DFT results

Calculations on Ti₂Au₂CuZnAl₂ (space group P4̄m2, No. 115) (constrained to the Sc₂Au₂CuZnAl₂ lattice) with HSE12 yield a calculated band gap of 0.00 eV.
Calculations on YGaF₆ (space group Fm3̄m, No. 225) with HSE06 hybrid DFT yield a calculated band gap of 9.00 eV.
Calculations on SrNiTeO₆ (space group P312, No. 149) with PBEsol+DMFT yield a calculated band gap of 1.87 eV.
Calculations on InGaPAs (space group Pm, No. 6) with B3LYP yield a calculated band gap of 1.30 eV.
With HSE06 hybrid DFT, we obtain for Cu₄TiTeS₃ (space group Cm, No. 8) a calculated band gap of 1.97 eV.
With HSEsol, we obtain for TaNi₅ (space group F4̄3m, No. 216) a calculated band gap of 0.00 eV.
Calculations on PdPt2Sn4 (space group Cm) with SG4 yield a calculated band gap of 0.00 eV.
Calculations on AlN (space group P4₂/mnm, No. 136) (uniaxial strain ∥ [110]: -1.5%) with DD-RSH-CAM yield a calculated band gap of 6.05 eV. In the lab, unstrained AlN (hexagonal, P63mc) shows a band gap of 6.0 eV.
With revTPSS, we obtain for Rb2KTlBr4 (space group P2/m) a calculated band gap of 3.99 eV.
With revPBE0, we obtain for zinc-blende ZnSe (space group F-43m) (-1% biaxial strain in the (110) plane) a calculated band gap of 3.19 eV. In the lab, unstrained ZnSe (F-43m) shows a band gap of 2.82 eV.
With HSE06 hybrid DFT, we obtain for Tl2ICl (space group Amm2) (+0.5% biaxial strain in the (001) plane) a calculated band gap of 2.31 eV.
With DFT-LDA, we obtain for 4H-ZnS (space group P63mc) (+2% uniaxial strain along [11-20]) a calculated band gap of 1.85 eV. Measurements on unstrained ZnS (4H, P63mc) find a band gap of 3.85 eV.
Calculations on SnCd₄Se₄Te (space group R3m, No. 160) (constrained to the SnGe₄Se₄Te lattice) with N12 yield a calculated band gap of 0.00 eV.
With DFT-LDA, we obtain for W₃Ir (space group Pm3̄n, No. 223) a calculated band gap of 0.00 eV. In experiments on W3Ir (phase not stated), the band gap is 0 eV (a metal, no gap).
Calculations on Se5S3 (space group P1) (at 8 GPa) with GLLB-SC yield a calculated band gap of 1.19 eV.
With HSE06 hybrid DFT, we obtain for VB₄ (space group Immm, No. 71) a calculated band gap of 0.00 eV.